Crystal; Method; Formation energy per atom [eV/atom]; experiment
scheelite-type KTcO4; r2SCAN meta-GGA; -1.9; formation enthalpy = -1022 kJ/mol (assessed cycle from measured solution and combustion enthalpies)